B1WC run on ordered GaTe₀.₅Se₀.₂₅S₀.₂₅ (space group R3m) finished: theoretical minimum direct band gap = 1.274 eV
HSE06 run on ordered Cd₀.₂₅Hg₀.₂₅Zn₀.₅S (space group I4̄2m), [001] axis strained by +2%, remaining dimensions unchanged finished: theoretical minimum direct band gap = 1.949 eV, total energy per atom referenced to zero strain = 2.141 meV/atom, tension-positive uniaxial stress = 1.721 GPa
B3LYP run on MoS₃ (space group Pnma), biaxially strained by +1.2% in the (001) plane finished: theoretical minimum direct band gap = 2.372 eV
rev-vdW-DF2 run on IrTe₆Br₃ (space group R3̄c) finished: theoretical minimum direct band gap = 1.099 eV
LDA run on ordered Li₀.₅Na₀.₅BiSe₂ (space group P2/m) finished: theoretical minimum direct band gap = 0.993 eV
HSE06 run on NiAs-type BaO (space group P6₃/mmc), pressure: 4 GPa finished: theoretical minimum direct band gap = 3.842 eV [observed: BaO (NaCl type, Fm-3m) at ambient pressure: smallest direct gap = 3.98 eV (single crystal, 2 K, direct gap at X point)]
mTASK run on Ga₂SeSTe (space group Cc), shear strain of +4.5% between the [010] and [001] directions finished: theoretical minimum direct band gap = 3.057 eV
HSE06 run on Pb3CdSe2Te2 (space group R-3m) finished: theoretical minimum direct band gap = 1.213 eV
HSE06 run on Cd3Be5S4Se4 (space group P3m1), at 4 GPa finished: theoretical minimum direct band gap = 1.612 eV, m_h* (harmonic average over directions) = 0.427 m₀
DD-PBE0 run on AlSH (space group P1) finished: theoretical minimum direct band gap = 4.066 eV
rVV10 run on XeF4 (space group I4/m) finished: theoretical minimum direct band gap = 2.986 eV
SCAN run on ordered Sn₀.₅Si₀.₅O₂ (space group Cmmm) finished: theoretical minimum direct band gap = 2.947 eV
r²SCAN run on ordered CaBiO₂I₀.₂₅Br₀.₇₅ (space group Cm), biaxially strained by -1.5% in the (010) plane finished: theoretical minimum direct band gap = 3.756 eV
SOGGA run on Cs2MgPb (space group Cmcm) (remark: doubtful: the gap is so narrow that the bands may be crossed or inverted) finished: theoretical minimum direct band gap = 0.104 eV
vdW-DF2 run on Ta₄Co₅P₅ (space group I4̄), pressure: 4 GPa finished: theoretical minimum direct band gap = 1.274 eV
HSE06 run on In₂BP₂As (space group Cm) finished: theoretical minimum direct band gap = 0.927 eV
HSE06 run on CdAlNO (space group Pmc2₁) finished: theoretical minimum direct band gap = 2.734 eV, m_h* (harmonic average over directions) = 1.024 m₀
LDA run on palmierite-type Sr₃V₂O₈, biaxially strained by +2% in the (101̄0) plane finished: theoretical minimum direct band gap = 3.814 eV [observed: unstrained Sr3V2O8 (R-3m): optical gap = 3.75 eV (powder, diffuse reflectance edge)]
r²SCAN run on MgZrTe₂ (space group P6₃/mmc), pressure: 0.5 GPa finished: theoretical minimum direct band gap = 0.618 eV
r2SCAN0 run on LaYSn2Sb2O12 (space group P31m), +1.5% biaxial strain in the (0001) plane finished: theoretical minimum direct band gap = 4.509 eV
HSE06 run on K₄Mg₄As₂BiSb (space group I4mm) finished: theoretical minimum direct band gap = 1.463 eV
GGA-PBEsol run on SiZrGe2O8 (space group P-42m) finished: theoretical minimum direct band gap = 2.041 eV
r2SCAN+D3(BJ) run on LiLuO₂ (space group I4₁/amd), biaxially strained by -0.75% in the (110) plane finished: theoretical minimum direct band gap = 4.529 eV
MN15 run on Cd₅ZnS₂Te₄ (space group Cm), biaxially strained by -1.5% in the (001) plane finished: theoretical minimum direct band gap = 2.322 eV